crystal  space group  case  functional  remark  result  expt.
hexagonal RbNiBr3  P6_3/mmc  -  PET-OMat-S (machine-learned potential)  not the ground state  mean atomic volume 30.2 Å^3/atom  volume = 28.40 Å³/atom (diffraction)
trigonal Nb5WC3  P3m1  point defect Zr_W, 1/4 substitution  r²SCAN  -  a 3.128 Å; cell length c 14.86 Å; ⟨d⟩ from the doped site to its 3 NNs 2.258 Å; change in cell volume per atom 1.216 %  -
tetragonal NbAu4Ag  P4/mmm  -  r²SCAN  -  ΔE_f -0.11 eV atom⁻¹  -
cubic Cs2PtF6(110) surface  Fm-3m  12.7 Å thick film  PET-OMat-S (machine-learned potential)  -  surface energy per unit area 0.13 J m-2  -
FeSi-type RuSi  P213  Cl substituting for Si, 1 in 16  LDA  doubtful: it includes the strain energy of another functional's geometry  substitution energy 3.63 eV  -
γ′-Pt3Al  -  point defect Ga_Al, 1/8 substitution  r²SCAN  -  density of states within about 0.4 eV of the Fermi energy 0.583 states/eV per atom  -
orthorhombic Ni2BiS  Pmma  -  vdW-DF2  -  density of states within about 0.2 eV of the Fermi energy 0.595 states/eV per atom  -
orthorhombic GaTaO4  Pna2_1  -  AM05  -  calculated band gap 3.08 eV  GaTaO4 (P2/c): band gap = 4.61 eV (powder, diffuse reflectance)